When monoclinic ordered NbS<sub>1.25</sub>Te<sub>0.75</sub> (Cm, monoclinic) is calculated with PBE+D3(BJ), the mean distance from Nb to its 3 nearest neighbours is 2.449 Å. When Zn2SSe (P3m1) is calculated with PW91, the calculated widest gap near the Fermi level is 1.439 eV and the calculated gap between filled and empty levels is 1.439 eV. When antimony incorporated on the zinc sublattice (Sb<sub>Zn</sub>) in calcite-type zinc carbonate (1 in 8) is calculated with LAK, the net spin moment of the cell is 1 μB and the largest spin moment on one atom is 0.361 μB. When rhombohedral ZnTlGaO<sub>4</sub>(11-20) (R3m, rhombohedral) (5.1 Å film) is calculated with DFT (PBEsol), the mean distance to the nearest neighbour is 1.944 Å, the distance between the film's outermost nuclei is 3.884 Å and the shortest distance between two atoms is 1.852 Å. When Ti substituting for Hf (next to 4 N and 2 O) in Hf5N5O2 (C2/m) (1 in 15) is calculated with DFT (PBE), the lattice constant a is 10.38 Å, the lattice constant b is 3.068 Å, the lattice constant c is 9.122 Å, the mean distance from the doped site to its 6 nearest neighbours is 2.126 Å and the change in volume per atom is -1.109 %. Measurements on bulk Ta2O5 (Amm2) find a band gap of 4.0 eV (powder, diffuse reflectance). When the (001) surface of Ta2O5 (C2/m) (13.8 Å film) is calculated with HSE06@PBE, the calculated smallest direct gap is 4.242 eV. We ran DFT (r2SCAN) on alpha-silver gallium oxide(10-10) (4.3 Å film) (remark: doubtful: it includes the strain energy of another functional's geometry) and found that its surface energy is 2.06 J/m2. When hexagonal La<sub>2</sub>Sn(10-10) (P6<sub>3</sub>/mmc, hexagonal) (19.7 Å film) is calculated with PET-MAD-S 1.6 (machine-learned potential), the surface energy is 0.97 J/m2. We ran DFT (PBEsol) on triclinic ordered Sb<sub>2</sub>Se<sub>1.5</sub>Te<sub>1.5</sub> (P-1, triclinic) and found that its lattice constant a is 4.147 Å, its lattice constant b is 7.188 Å, its lattice constant c is 9.963 Å, its density is 6.369 g/cm³, its mean distance to the nearest neighbour is 2.885 Å and its shortest distance between two atoms is 2.790 Å. When Hf2Zr2SiN3 (C2/m) is calculated with DFT (r2SCAN) (remark: doubtful: the cells may differ in a second way, such as a distortion that only some of them made, so their differences needn't come from the stated change), the density of states within about 0.4 eV of the Fermi level is 0.401 states/eV per atom. We ran DFT (r2SCAN) on monoclinic Sn<sub>6</sub>Ge<sub>3</sub>PbSi<sub>2</sub> (C2, monoclinic) and found that its density of states within about 0.4 eV of the Fermi level is 0.063 states/eV per atom. We ran DFT (PBE) on the (001) surface of Li2CrO3 (C2/c) (7.0 Å film) and found that its mean distance to the nearest neighbour is 1.814 Å, its distance between the film's outermost nuclei is 6.408 Å and its shortest distance between two atoms is 1.696 Å. We ran rev-vdW-DF2 on the (110) surface of fluorite-type CoSi2 (Fm-3m) (3.8 Å film) and found that its calculated band gap is 0.00 eV. We ran vdW-DF on orthorhombic TiVO<sub>4</sub>(010) (Cmmm, orthorhombic) (13.0 Å film) and found that its density of states within about 0.2 eV of the Fermi level is 0.359 states/eV per atom, its spin polarisation near the Fermi level is 99.98 % and its largest spin moment on one atom is 1.083 μB. When the (001) surface of GeSiO4 (P21) (14.3 Å film) is calculated with MACE-MPA-0 (machine-learned potential), the surface energy is 1.39 J/m2. We ran DFT (PBEsol) on tetragonal PbSnTe<sub>2</sub> (P4/mmm, tetragonal) and found that its lattice constant a is 4.505 Å and its lattice constant c is 6.371 Å. We ran PET-MAD-S 1.6 (machine-learned potential) on orthorhombic TaWGe<sub>2</sub>Si<sub>2</sub> (Amm2, orthorhombic) and found that its lowest optical phonon at the zone centre (negative if imaginary) is 138.7 cm⁻¹. We ran DFT (PBEsol) on a neutral missing antimony atom (V<sub>Sb</sub>) in hexagonal ordered NiAs<sub>0.5</sub>Sb<sub>0.5</sub> (P-6m2, hexagonal) (32-atom cell) and found that its density of states within about 0.4 eV of the Fermi level is 0.582 states/eV per atom. We ran DFT (PBEsol) on a neutral missing tantalum atom (V<sub>Ta</sub>) in orthorhombic Ta<sub>2</sub>NbWAl<sub>12</sub> (Pmmm, orthorhombic) (32-atom cell, from the pure elements) and found that its formation energy is 1.89 eV. Experiment gives SnO2 (P42/mnm) an ionisation energy of 8.6 eV. We ran DFT (PBEsol) on tetragonal rutile tin dioxide(110) (10.1 Å film) and found that its ionization energy is 7.31 eV. When HfTaZr2Fe8 (P3m1) is calculated with DFT (PBEsol), the density of states within about 0.4 eV of the Fermi level is 1.118 states/eV per atom, the spin polarisation near the Fermi level is -10.40 %, the largest spin moment on one atom is 1.546 μB and the energy of mixing from HfZrFe4 and TaZrFe4 in the P-6m2 structure is 3.339 meV/atom. When double perovskite Ba<sub>2</sub>ZnMoO<sub>6</sub>(110) (11.6 Å film) is calculated with DFT (PBE), the surface energy is 0.69 J/m2. When the (100) surface of W3Mo2 (C2/m) (3.5 Å film) is calculated with DFT (PBEsol), the work function is 4.30 eV. We ran DFT (PBEsol) on monoclinic InAlO<sub>3</sub> (C2/m, monoclinic) and found that its mean electron effective mass is 0.29 m_e.